monoclinic Sr2Ni2SnSi3 in #8, +0.75% uniaxial strain along [100] by r²SCAN → volume 19.8 Å3/atom
orthorhombic In7N2PAs4 in #44, at 4.5 GPa by optPBE-vdW → volume 23.4 Å3/atom
mitrofanovite Pt3Te4, at 1 GPa by r²SCAN → volume 23.9 Å3/atom; vs expt.: Pt3Te4 (R-3m) at ambient pressure: volume = 23.21 Å³/atom (diffraction)
orthorhombic HfCr2N in #65 by GGA-PBEsol → volume 12.0 Å3/atom